First-principles data

Na₂Ca₃AgAs₃ (space group Amm2) by DD-r2SCANH with spin-orbit coupling → computed band gap 1.46 eV
BaSrNI (space group P2/m) by DFT-HSE06 → computed band gap 2.09 eV
lanthanum niobate (LaNbO₄) (space group Cmc2₁) by DD-r2SCANH with spin-orbit coupling → computed band gap 5.07 eV [measured: LaNbO4 (monoclinic fergusonite, C2/c): band gap 4.35 eV (powder, UV-vis diffuse reflectance)]
thallium indium disulfide-II by DFT-HSE06 → computed band gap 1.23 eV [measured: TlInS2 (C2/c): band gap 2.2 eV (indirect)]